Q: What does r²SCAN give for KLiMgSe2 (I-4m2)?
A: The lattice thermal conductivity along the c axis at 300 K is 0.697 W/(m K).

Q: What does r²SCAN give for NbCo (Pmma)?
A: The density is 9.060 g/cm³, the mean distance to the nearest neighbour is 2.587 Å, the lattice constant a is 4.349 Å, the lattice constant b is 2.729 Å, the lattice constant c is 4.690 Å and the mean distance from the Nb site to its 12 nearest neighbours is 2.725 Å.

Q: What does r²SCAN give for ordered Ga<sub>0.75</sub>Al<sub>0.25</sub>P<sub>0.5</sub>As<sub>0.5</sub> (Fmm2) (under +3.6% shear between [010] and [001]) (remark: without LO-TO splitting)?
A: The highest zone-center phonon is 423 cm-1.

Q: What does optB88-vdW give for NaLaVO4 (P4/nmm) (-2.25% uniaxial strain along [001], other dimensions held) (remark: not the ground state)?
A: The density of states within about 0.4 eV of the Fermi level is 0.414 states/eV per atom, the spin polarisation near the Fermi level is 66.80 % and the largest spin moment on one atom is 0.764 μB.

Task: estimate the r2SCAN+D3(BJ) result for LiHg<sub>2</sub>AlSe<sub>4</sub> (I-4).
Answer: theoretical smallest direct gap 1.409 eV

Task: estimate the N12 result for ZnCd<sub>2</sub>C<sub>3</sub>N<sub>6</sub> (C2/m) (external pressure of 16 GPa).
Answer: volume 11 Å³/atom

Task: estimate the MACE-MPA-0 (machine-learned potential) result for HfWO<sub>4</sub> (I4<sub>1</sub>md).
Answer: lowest optical phonon at the zone centre (negative if imaginary) 79.22 cm⁻¹

Task: estimate the PBEsol result for La<sub>3</sub>YLu<sub>2</sub>Se<sub>3</sub>S<sub>3</sub> (Cm).
Answer: volume 23 Å³/atom

In the lab, CrSe2 (1H (trigonal prismatic) monolayer, P63/mmc) shows a band gap of 0.75 eV (monolayer, film, nanostructure, scanning tunneling spectroscopy).
Task: estimate the r²SCAN result for 1T-chromium diselenide.
Answer: theoretical band gap 0.0 eV

Q: What does rigid-ion Morse (force field) give for Sr<sub>2</sub>TiGeO<sub>6</sub> (Fm-3m)?
A: The shear modulus (Hill average) is 102.9 GPa, the Young's modulus (Hill average) is 260.1 GPa, the elastic constant C11 is 269.9 GPa, the elastic constant C12 is 141.0 GPa, the elastic constant C44 is 140.7 GPa and the Poisson's ratio (Hill average) is 0.264.

Q: What does PBEsol give for ordered Rb<sub>0.5</sub>Cs<sub>0.5</sub>IO<sub>3</sub> (Pm)?
A: The electron effective mass is 0.54 m_e.

Measurements on AuCu (P4/mmm) find a volume of 14.39 Å³/atom (diffraction).
Q: What does EAM (force field) give for AuCu (C2/m)?
A: The volume is 14 Å³/atom.

Q: What does HSE06 give for ordered MgS<sub>0.2</sub>Se<sub>0.8</sub> (Immm) (external pressure of 6 GPa)?
A: The theoretical band gap is 2.9 eV.

Q: What does MACE-MPA-0 (machine-learned potential) give for In4BAs2PSb2 (Cm)?
A: The lowest optical phonon at the zone centre (negative if imaginary) is 46.34 cm⁻¹.

Q: What does PBEsol give for Cs<sub>2</sub>VI<sub>3</sub>F (Immm) (ε_[010] = +3%, uniaxial)?
A: The density of states within about 0.2 eV of the Fermi level is 0.399 states/eV per atom, the spin polarisation near the Fermi level is 100 %, the largest spin moment on one atom is 2.314 μB, the energy relative to the unstrained cell is 3.312 meV/atom and the uniaxial stress, positive in tension is 1.066 GPa.

Experiment gives SnO2 (Pbcn) a band gap of 3.74 eV (film, optical transmission).
Task: estimate the HSE06 result for α-PbO2-type SnO2 (Pbcn).
Answer: theoretical band gap 3.1 eV